[DFT-PBEsol] NiMn3(10-10) slab (P63/mmc), 4.3 Å slab: surface energy per unit area = 3.0 J m-2
[DFT-r2SCAN] Sc4Sb2AsTe (P2/m), Bi_As defect, substituted fraction x = 1/4: DOS within ~0.4 eV of E_F = 0.342 states/eV per atom
[PET-OMat-S (machine-learned potential)] Au2Pd3Sr (P6/mmm), V_Au (q = 0) defect, 36-atom cell, chemical potentials of the pure elements: ΔE_f = 1.3 eV
[DFT-r2SCAN] Pd3Pt3S11Cl (P1), two solute atoms far from each other (remark: doubtful: it includes the strain energy of another functional's geometry): energy change ΔE on forming the pair from isolated defects = 0.059 eV
[DSH] hexagonal zinc telluride (P63mc): theoretical widest gap in the density of states around E_F = 2.671 eV, theoretical highest occupied to lowest unoccupied eigenvalue gap = 2.671 eV; vs experiment: ZnTe (P63mc): band gap 2.3 eV (nanostructure, micro-photoluminescence of single nanowires at room temperature)
[DFT-PBEsol] Ga6Ta10C (P-31m), O_i (q = 0) defect, 34-atom simulation cell: DOS within ~0.4 eV of E_F = 0.346 states/eV per atom
[DFT-r2SCAN] NiPtAl (Pnma): theoretical band gap E_g = 0.0 eV
[PET-OMat-S (machine-learned potential)] Zn4Ag4Au5(110) slab (I4/m), 14.2 Å slab: surface energy per unit area = 0.9 J m-2
[DFT-HSE06] SnCr4S8(001) slab (F-43m), 15.0 Å slab (remark: doubtful): theoretical band gap E_g = 0.5 eV
[HISS] Fe4Rh5Cu (P4/mmm), (101) surface, 8.8 Å film: DOS within ~0.2 eV of E_F = 0.193 states/eV per atom, spin polarization P close to the Fermi level = -5.35 %, largest local spin magnetic moment μ_spin = 3.731 Bohr magnetons
[DFT-HSE06] Pt2Mg5Ba (Immm) (remark: doubtful: it includes the strain energy of another functional's geometry): heat of formation = -0.6 eV/atom
[DFT-r2SCAN] CuPt6Sb (Fm-3m), Bi_Sb defect, substituted fraction x = 1/4: cell parameter a = 7.936 angstrom, mean dopant-site bond length (CN = 12) = 2.843 angstrom, change in cell volume per atom = 0.812 %
[AM05] Zn2Au3Cu3Ba8 (Fmm2) (remark: doubtful: it includes the strain energy of another functional's geometry): ΔH_mix relative to Ba4Au3Zn (Pmm2) and Ba4Cu3Zn (Pmm2) = -6.201 meV/atom
[HSEsol+SOC] Sn2Cu2Pd3Ni (Pmmm): atomic volume = 14 Å3/atom
[rVV10+SOC] Ir2Ru2La2As3P (C2) (remark: doubtful: the cell and its end members may not have kept one structure): ΔH_mix relative to LaRuIrAs2 (I-4m2) and LaRuIrP2 (I-4m2) = -2.214 meV/atom
[evGW0@r²SCAN] Cd7HgS7Se (Cm): theoretical widest gap in the density of states around E_F = 1.583 eV, theoretical highest occupied to lowest unoccupied eigenvalue gap = 1.583 eV